DFT results

Task: estimate the PET-OMat-S (machine-learned potential) result for Cu1 Mg4 Pt1 (space group I422, tetragonal).
Answer: volume 18.4 Å³ per atom

Q: What does PET-OMat-S (machine-learned potential) give for TaVCrCo (space group I4/mmm)?
A: The volume is 13.4 Å³ per atom.

Task: estimate the DFT (r2SCAN) result for Ge1 O8 Si1 Zn4 (space group I4̄, tetragonal).
Answer: volume 11.7 Å³ per atom

Q: What does DFT (PBEsol) give for Cd3Hg2S2Te3 (space group R3m)?
A: The volume is 30.3 Å³ per atom.

Task: estimate the r²SCAN+D3(BJ) result for In2Al2Ga2Te5Se (space group Cm).
Answer: volume 31.7 Å³ per atom

Task: estimate the optPBE-vdW result for 3R-TaS₂ (space group R3m, rhombohedral).
Answer: volume 20.3 Å³ per atom
In the lab, TaS2 (Fmm2) shows a volume of 35.06 Å³/atom (diffraction).

Q: What does PET-OMAD-S (machine-learned potential) give for Cu5Zn2Ga (space group I4/mmm)?
A: The volume is 12.1 Å³ per atom.

Task: estimate the DFT (r2SCAN) result for Br3 Cs1 Mn1 (space group P6₃/mmc, hexagonal) (remark: not the ground state).
Answer: volume 33.4 Å³ per atom
Experimentally, it has a volume of 32.76 Å³/atom (diffraction).

Task: estimate the DFT (r2SCAN) result for Ba1 O3 Sn2 (space group Imma, orthorhombic).
Answer: volume 21.5 Å³ per atom

Task: estimate the DFT (PBEsol) result for Ca2 Mn2 N1 P2 (space group C2/m, monoclinic).
Answer: volume 15.1 Å³ per atom

Task: estimate the DFT (PBEsol) result for Ca2 Zn3 (space group Immm, orthorhombic).
Answer: volume 21.8 Å³ per atom

Task: estimate the DFT (PBEsol) result for Cu1 Mg1 P1 (space group P6₃mc, hexagonal).
Answer: volume 14.7 Å³ per atom

Q: What does MACE-MPA-0 (machine-learned potential) give for Cu1 In1 La1 (space group P6̄2m, hexagonal)?
A: The volume is 23.8 Å³ per atom.

Task: estimate the PET-MAD-S 1.6 (machine-learned potential) result for Au3CuIn (space group P21/c).
Answer: volume 17.3 Å³ per atom

Task: estimate the PET-OMat-S (machine-learned potential) result for Ag3 Au1 Sb4 Te4 (space group Cm, monoclinic).
Answer: volume 29.3 Å³ per atom

Q: What does DFT (PBEsol) give for Be3 Hg1 Se4 (space group P4̄3m, cubic)?
A: The volume is 19.6 Å³ per atom.

Task: estimate the DFT-LDA result for Co3 Nb4 (space group P6/mmm, hexagonal).
Answer: volume 13.9 Å³ per atom

Task: estimate the hybrid DFT (HSE06) result for RbO4I (space group I41/a).
Answer: volume 19.7 Å³ per atom
In experiments on it, the volume is 19.04 Å³/atom (diffraction).

Task: estimate the r²SCAN+rVV10 result for La6Al7 (space group R-3m).
Answer: volume 24.9 Å³ per atom

Q: What does DFT (PBEsol) give for Be1 Cd4 S5 (space group I4̄, tetragonal)?
A: The volume is 22.1 Å³ per atom.

Q: What does optB88-vdW give for Co3 Ir2 Pt1 Ti2 (space group C2/m, monoclinic)?
A: The volume is 13.3 Å³ per atom.

Q: What does DFT (PBEsol) give for O4 V1 Yb1 (space group I4₁/amd, tetragonal)?
A: The volume is 12.6 Å³ per atom.
In experiments on O4 V1 Yb1 (I41/amd), the volume is 12.87 Å³/atom (diffraction).

Task: estimate the DFT (PBEsol) result for Ba1 La1 P1 Se1 (space group R3m, rhombohedral).
Answer: volume 30.7 Å³ per atom

Task: estimate the hybrid DFT (HSE06) result for Pd1 Ta2 V6 (space group Immm, orthorhombic).
Answer: volume 14.3 Å³ per atom